Calculated properties

crystal & symmetry & system & theory & V/N [Å³ per atom] & measured \\
\hline
Ca2N & R-3m & - & DFT-LDA & 22.3 & volume = 24.02 Å³/atom (298 K, diffraction) \\
FeCo2NiB4 & Pm & -3% biaxial strain in the (100) plane & GGA-PBE & 7.6 & - \\
Pb3 S4 Zn1 & R-3m & pressure: 0.5 GPa & MACE-MPA-0+D3(BJ) (machine-learned potential) & 23.1 & - \\
ordered H2Mg0.5Cd0.5O2 & C2/m & - & LDA+U & 8.3 & - \\